DFT results

In2Se3 (space group R3m), temperature: 600, bands: hse06, carriers: holes, doping: 19 / perturbation theory (r²SCAN) / electronic permittivity, as AMSET was given it: 7.3
Ni2Pd3 (space group I4/mmm) / r2SCAN / net moment: 0.6 μB per atom
Ba2O12Si3Te2 (space group P213) / HSE06 / calculated least direct gap: 5.27 eV / calculated band gap with spin-orbit coupling: 5.06 eV
BaLi4Se3 (space group R-3m), temperature: 300, bands: hse06, carriers: holes, doping: 19 / r²SCAN's bands fitted to HSE06's (with spin-orbit coupling) / band gap of the bands used, in HSE06 with spin-orbit coupling: 3.08 eV
Al2CaN2 (space group P63/mmc) / r2SCAN / shear modulus: 100 GPa / Young's modulus: 243 GPa
PbSe (space group R-3m) / rev-vdW-DF2 / volume: 32 Å³ per atom [experimental value: PbSe (Fm-3m): volume = 28.71 Å³/atom (diffraction)]
B2La3N3Ni2 (space group I4/mmm) / r2SCAN / bulk modulus: 153 GPa
Au2Pd5Ti (space group P4/mmm) / r2SCAN / bulk modulus: 178 GPa
Ba7Cd2Hf4O21Zn4 (space group Cm) / a fit to the RPA's screening (on r²SCAN's bands) / inverse range of the screening: 1.37 Å⁻¹
BaHfLa7O24Y7 (space group P1) / r2SCAN / bulk modulus: 144 GPa
Ga2O4V (space group Imma) / r2SCAN / shear modulus: 80 GPa / Young's modulus: 212 GPa
CSi (space group Pm-3n) / HSE06 / energy of formation: 0.0 eV per atom [experimental value: CSi (F-43m): formation enthalpy = -73.1 kJ/mol (give or take 0.033, at 298 K)]